DFT results

According to PET-OMAD-S+D3(BJ) (machine-learned potential), ordered In0.25Ga0.75P [No. 38] has a directionally averaged lattice thermal conductivity κL at 300 K of 37.45 W m-1 K-1 and an orientation-averaged phonon thermal conductivity at 300 K for isotopically pure material of 38.86 W m-1 K-1. At the HSE06+D3(BJ) level, RaAl2Br6 [No. 146] shows a highest Γ-point phonon frequency of the simulation cell of 462.3 cm-1. According to r²SCAN, SrRu2O6 [P-31m] has an a-axis lattice constant of 5.258 Å, a cell parameter along the c axis of 5.107 Å, a mass per unit volume of 5.239 g/cc, a ⟨dNN⟩ of 1.996 Å and a mean Ru–neighbor distance (6 nearest neighbors) of 1.929 Å. When it is measured, a = 5.207, c = 5.222 Å (7.5 K, neutron powder diffraction). At the PET-OMat-S (machine-learned potential) level, GaAl2BP4 [No. 160] shows a volume per atom of 18.6 A^3/atom. According to r²SCAN, Ti2FeIr2PdAl2 [No. 115] (remark: without LO-TO splitting) has a highest-frequency Γ mode without LO–TO splitting of 356 cm-1. According to HISS, YCuOTe [No. 129] (remark: without LO-TO splitting) has a highest-frequency Γ mode without LO–TO splitting of 503 cm-1. At the WC level, YAlO3 [Pnma] (at 9 GPa) shows a computed energy gap of 5.61 eV. According to LDA, Be3ZnSeTe3 [No. 6] (biaxial ε∥ = +1%, (100) plane) has a computed direct gap Eg,dir of 1.443 eV.